Calculated properties

r2SCAN run on HfZr₃O₈ [Amm2, orthorhombic], +0.5% biaxial strain in the (010) plane finished: a = 3.611 angstrom, unit cell dimension b = 7.156 angstrom, c-axis lattice parameter = 10.48 angstrom, mass density = 7.116 g/cm^3, mean nearest-neighbour distance = 2.066 angstrom, shortest O–X distance (X in the first shell) = 2.054 angstrom
bond-order (force field) run on Cd4Se3Te [P3m1] finished: softest optical mode frequency at q = 0 (negative if unstable) = 38.53 cm⁻¹
PBE run on RuNi2Si6 [P-3m1], +1.6% biaxial strain in the (0001) plane finished: theoretical VBM–CBM gap = 0.0 eV
PBEsol+D3(BJ) run on aluminium antimonide [Cmcm, orthorhombic] (remark: doubtful: it relaxed to a cell whose proportions differ from the given one's by over 8%) finished: V/N = 22 Å³ per atom; vs measured: AlSb (F-43m): volume = 28.86 Å³/atom (diffraction)